ScIn₂Al₃N₆ (scandium indium aluminum nitride) [Cm], neutral Al on the In site (AlIn) (site 1 of 2), 36-atom simulation cell by HLE16 → computed width of the largest electronic gap close to EF 2.633 eV, computed energy gap between occupied and unoccupied states 2.633 eV
BaV2P4O14 [P-1], Ti substituting for V, 1 in 4 by GGA-PBEsol → computed width of the largest electronic gap close to EF 2.959 eV, computed energy gap between occupied and unoccupied states 0.000 eV
Ba₄GaTaO₈ (barium gallium tantalum oxide) [Cmmm], substitutional As impurity at the O site (AsO) (next to 1 Ga and 1 Ta), 1-in-24 replacement by PBE0 (remark: doubtful) → computed width of the largest electronic gap close to EF 2.182 eV
SiSn [P3m1] by r²SCAN → computed width of the largest electronic gap close to EF 0.517 eV, computed energy gap between occupied and unoccupied states 0.517 eV
Cd₅Zn₂Se₃Te₄ [R3m], substitutional Sb impurity at the Se site (SbSe) (site 2 of 3), 1-in-9 replacement by r²SCAN → computed width of the largest electronic gap close to EF 0.764 eV, computed energy gap between occupied and unoccupied states 0.000 eV
Ti3GeO8 [Cmmm] by vdW-DF-C09 → computed width of the largest electronic gap close to EF 1.427 eV, computed energy gap between occupied and unoccupied states 1.427 eV
ZnTe (zinc telluride) [P6₄22] by WC → computed width of the largest electronic gap close to EF 0.344 eV, computed energy gap between occupied and unoccupied states 0.344 eV; vs observed: ZnTe (sphalerite, F-43m): band gap 2.2 eV
YTa₃N₆ (yttrium tantalum nitride) [P2₁/m], substitutional P impurity at the N site (PN) (site 1 of 6), P doping level: 4.17% by RS-DDH+SOC → computed width of the largest electronic gap close to EF 0.839 eV, computed energy gap between occupied and unoccupied states 0.839 eV
cubic BaF₂ [Fm-3m], substitutional Ca impurity at the Ba site (CaBa), 1-in-8 replacement by HSE → computed width of the largest electronic gap close to EF 8.290 eV, computed energy gap between occupied and unoccupied states 8.290 eV; vs observed: undoped BaF2 (Fm-3m): band gap 10.5 eV
SnSi₂N₄ [Cc] by GW (G0W0@r2SCAN) → computed width of the largest electronic gap close to EF 3.744 eV, computed energy gap between occupied and unoccupied states 3.744 eV
CdCN₂ [R-3m], substitutional Sb impurity at the Cd site (SbCd), 1-in-8 replacement by HSE → computed width of the largest electronic gap close to EF 2.449 eV, computed energy gap between occupied and unoccupied states 0.000 eV
BaZnS₂O₈ [P-3], neutral S self-interstitial (Sᵢ), 36-atom simulation cell by GW (G0W0@r2SCAN) → computed width of the largest electronic gap close to EF 6.494 eV, computed energy gap between occupied and unoccupied states 6.494 eV
Ba₂LaNbO₆ (barium lanthanum niobium oxide) [C2/m], substitutional In impurity at the Nb site (InNb), 1-in-4 replacement by GGA-PBEsol (remark: doubtful: the moment doesn't fit the electron count, so bands are partly filled on this k-mesh) → computed width of the largest electronic gap close to EF 2.879 eV, computed energy gap between occupied and unoccupied states 0.000 eV
wurtzite-kesterite Ag₂ZnSiS₄, substitutional Sb impurity at the S site (SbS) (site 2 of 4), 1-in-16 replacement by GGA-PBEsol (remark: doubtful) → computed width of the largest electronic gap close to EF 0.831 eV; vs observed: undoped Ag2ZnSiS4 (Pc): optical gap 3.28 eV
wurtz-stannite AgCd₂GaS₄, substitutional Co impurity at the Ga site (CoGa), 1-in-4 replacement by HSE → computed width of the largest electronic gap close to EF 1.394 eV, computed energy gap between occupied and unoccupied states 1.394 eV, net μ_spin per cell 4 Bohr magnetons, largest local spin magnetic moment μ_spin 2.804 Bohr magnetons; vs observed: undoped AgCd2GaS4 (Pmn21): band gap 2.28 eV (single crystal, 297 K, optical absorption edge)
WMo₃S₂Te₆ [Imm2] by HSE → computed width of the largest electronic gap close to EF 0.834 eV, computed energy gap between occupied and unoccupied states 0.834 eV
In₂Al₂P₃As [P3m1], neutral vacancy on the Al sublattice (VAl) (next to 1 As and 3 P), 32-atom simulation cell by r2SCAN+D4 (remark: doubtful: the moment doesn't fit the electron count, so bands are partly filled on this k-mesh) → computed width of the largest electronic gap close to EF 1.095 eV, computed energy gap between occupied and unoccupied states 0.000 eV
GeSi7 [C2/m] by GFN1-xTB (tight binding) → computed width of the largest electronic gap close to EF 0.512 eV, computed energy gap between occupied and unoccupied states 0.512 eV
orthorhombic MgGeN2 [Pna21], Se substituting for Mg, 1 in 8 by DSH → computed width of the largest electronic gap close to EF 3.404 eV, computed energy gap between occupied and unoccupied states 3.404 eV; vs observed: MgGeN2 (Pna21): band gap 4.28 eV (film, optical transmittance)
CaZrGeO₅ [P-1] by r2SCANh → computed width of the largest electronic gap close to EF 5.492 eV, computed energy gap between occupied and unoccupied states 5.492 eV
PtS (platinum sulfide) [P4₂/m] by DSH → computed width of the largest electronic gap close to EF 1.255 eV, computed energy gap between occupied and unoccupied states 1.255 eV; vs observed: PtS (P42/mmc): band gap 0.64 eV (thermal gap)
AlB₂N₃ [Pm], neutral vacancy on the N sublattice (VN) (site 2 of 6), 48-atom simulation cell by GGA-PBEsol → computed width of the largest electronic gap close to EF 1.895 eV, computed energy gap between occupied and unoccupied states 0.134 eV
Y₂OS₂ [P2₁/c], substitutional Br impurity at the S site (BrS) (5-fold site), 1-in-16 replacement by vdW-DF2 (remark: doubtful: the moment doesn't fit the electron count, so bands are partly filled on this k-mesh) → computed width of the largest electronic gap close to EF 2.565 eV, computed energy gap between occupied and unoccupied states 0.000 eV
NaAlP2S6 [Fdd2], neutral Al vacancy, 40-atom cell by HSE → computed width of the largest electronic gap close to EF 1.859 eV, computed energy gap between occupied and unoccupied states 0.842 eV, net μ_spin per cell 1 Bohr magnetons, largest local spin magnetic moment μ_spin 0.191 Bohr magnetons
Pb₂GeBr₆ [P-31m], neutral Pb on the Br site (PbBr), 27-atom simulation cell by HSE → computed width of the largest electronic gap close to EF 1.167 eV, computed energy gap between occupied and unoccupied states 0.000 eV
MgCdSi2P4 [I-4], Ge substituting for Si (site 1 of 2), 1 in 8 by HSE12s → computed width of the largest electronic gap close to EF 2.045 eV, computed energy gap between occupied and unoccupied states 2.045 eV
HfTiGe₂O₈ [Cm], substitutional F impurity at the O site (FO) (site 4 of 8), 1-in-24 replacement by RS-DDH → computed width of the largest electronic gap close to EF 3.020 eV, computed energy gap between occupied and unoccupied states 2.438 eV, net μ_spin per cell 1 Bohr magnetons, largest local spin magnetic moment μ_spin 0.717 Bohr magnetons
orthorhombic MgSiN2 [Pna21], Re substituting for Mg, 25% Re by HSE → computed width of the largest electronic gap close to EF 1.713 eV, computed energy gap between occupied and unoccupied states 1.116 eV, net μ_spin per cell 1 Bohr magnetons; vs observed: undoped MgSiN2 (Pna21): band gap 5.6 eV (X-ray emission and absorption)
stannite Cu₂ZnGeSe₄ [I-42m], substitutional Cr impurity at the Cu site (CrCu), 1-in-8 replacement by HSE → computed width of the largest electronic gap close to EF 0.204 eV, computed energy gap between occupied and unoccupied states 0.204 eV; vs observed: undoped Cu2ZnGeSe4 (phase not stated): band gap 1.63 eV (direct)
Ra₂MgF₆ (radium magnesium fluoride) [I4/mmm], neutral vacancy on the Ra sublattice (VRa), 45-atom simulation cell by DD-RSH-CAM (remark: doubtful: the run may have ended in a false, metastable or unconverged electronic or spin state) → computed width of the largest electronic gap close to EF 7.254 eV, computed energy gap between occupied and unoccupied states 0.000 eV
P [Amm2] by r2SCAN+rVV10 → computed width of the largest electronic gap close to EF 1.019 eV, computed energy gap between occupied and unoccupied states 1.019 eV; vs observed: P (orthorhombic layered black phosphorus, Cmce): band gap 0.3 eV (electrical measurements)
Zn₇S₆Se [R3m], neutral vacancy on the Zn sublattice (VZn) (site 2 of 7), 42-atom simulation cell by HSE (remark: doubtful: the moment doesn't fit the electron count, so bands are partly filled on this k-mesh) → computed width of the largest electronic gap close to EF 2.489 eV, computed energy gap between occupied and unoccupied states 0.000 eV, net μ_spin per cell 1 Bohr magnetons, largest local spin magnetic moment μ_spin 0.333 Bohr magnetons